Simulation summary

DD-r2SCANH predicts that Al2SF4 (P42/n) has a theoretical band-gap energy of 7.51 eV.
a learned potential, harmonic, on a structure that the potential relaxed and DFT didn't predicts that SnCd12Sr5As12 (P-31m) (element: Sn) has a MLIP-predicted lowest ω_opt(Γ) (< 0 if imaginary) of 24 cm^-1, a MLIP highest zone-center phonon frequency without the non-analytical correction of 197 cm^-1, a MLIP-predicted frequency of the softest cell-doubling mode (negative for an unstable mode) of 19 cm^-1, a largest imaginary phonon frequency from a machine-learning potential (given as negative, 0 if none) of 0 cm^-1, an upper limit of the phonon spectrum predicted by an ML potential of 205 cm^-1 and an average phonon frequency from a machine-learning interatomic potential of 119 cm^-1.
r2SCAN meta-GGA predicts that Hf5Sc2KN8 (R-3m) has a volume of 12.3 Å³ per atom.
HSE06 hybrid DFT predicts that Ga3NdCaO7 (P21) (remark: 4f levels left out) has a theoretical direct band gap of 4.94 eV.
r2SCAN meta-GGA gives Co4Fe3V (R-3m) a theoretical density of 8.13 g cm⁻³, an energy of cohesion of 4.87 eV/atom and a Fermi-level density of states of 0.37 per eV per atom.
r2SCAN meta-GGA gives Ru2Ge3 (Pbcn) a total magnetic moment per atom of 0.00 μB/atom.
When Ca3WO6 (P21/c) is measured, the formation enthalpy is -2930.5 kJ/mol (298 K). r2SCAN meta-GGA gives Ca3WO6 (P21/c) an E_f of -3.06 eV/atom.
DD-r2SCANH with spin-orbit coupling gives Zn2Cd2Cu2GeS7 (Imm2) an offset of the lowest direct gap above the band gap computed with DD-r²SCANH of 0.00 eV.
BEEF-vdW predicts that PtFe3 (Pm-3n) has an E_f of -0.12 eV/atom.
r2SCAN+U+rVV10 gives the (1 1 0) facet of MoSiO5 (Pnma) an E_surf of 0.57 J/m^2.
HSE06 hybrid DFT gives HgSO4 (Pmn21) a total magnetic moment per atom of 0.00 μB/atom.
r2SCAN meta-GGA gives the neutral iron vacancy in AlVFe2 (I4/mmm) (Fe-rich conditions) a formation energy E_f of 1.86 eV.
HSE06 hybrid DFT gives TiAlGaZnN4 (Pc) a theoretical band-gap energy of 4.29 eV.
r2SCAN+rVV10 gives Sn8Sr8K8HCl38F (P1) a volume of 26.3 Å³ per atom.
r2SCAN meta-GGA predicts that the (0 1 0) facet of VNb2S4 (Pnnm) has an E_surf of 1.12 J/m^2.
r2SCAN+rVV10 predicts that ordered ZnSe0.125S0.875 (Pm) has a total magnetic moment per atom of 0.00 μB/atom.
r2SCAN meta-GGA predicts that Zr35Ac (P-6m2) has a volume of 23.9 Å³ per atom.
r2SCAN meta-GGA predicts that CuPt14Ge (P2) has a compression modulus of 250 GPa.
r2SCAN meta-GGA gives MnPdHg (P21/m) a volume of 17.9 Å³ per atom.
r2SCAN meta-GGA gives the (0 0 1) facet of Ni6B5 (C2/c) (without spin polarization) an E_surf of 1.78 J/m^2.
r2SCAN meta-GGA predicts that the (1 0 0) facet of Pd11Se10 (P4/mmm) has a r2SCAN energy change on adsorption of CH4 without dissociation of -0.11 eV.
r2SCAN meta-GGA predicts that Be2BO2(BO3) (Ima2) has a compression modulus of 147 GPa.
r2SCAN meta-GGA predicts that Ba3NiO5 (I4/mcm) has a modulus of rigidity (G) of 35 GPa and a Young modulus of 92 GPa.
r2SCAN meta-GGA gives the (1 1 1) facet of β1-trinickel silicide a r2SCAN energy change on adsorption of H2O without dissociation of -0.45 eV.
HSE06 hybrid DFT gives AlZnON (P41) a theoretical direct band gap of 3.51 eV.
r2SCAN meta-GGA gives the (0 0 1) facet of OsScLaBaSiO3 (P4/nmm) a WF of 1.12 eV.
HSE06 hybrid DFT gives YCaSrKTe4 (P2/m) a theoretical direct band gap of 2.16 eV and a bandgap calculated with spin–orbit coupling (SOC) of 1.86 eV.
r2SCAN meta-GGA gives AlSi2S (P-3m1) an E_f of -0.51 eV/atom.
DD-r2SCANH with spin-orbit coupling gives zircon lutetium vanadate an offset of the lowest direct gap above the band gap computed with DD-r²SCANH of 0.00 eV.
r2SCAN+rVV10 gives HgCs2Se (Fm-3m) a compression modulus of 18 GPa.
Measurements on Mg2V2O7 (P-1) find a volume of 12.13 Å³/atom (diffraction). r2SCAN meta-GGA predicts that magnesium pyrovanadate (P21/c) has a volume of 12.0 Å³ per atom.
r2SCAN meta-GGA gives LiBaCdInSe4 (I-4) a r2SCAN-calculated ε_inf of 5.76.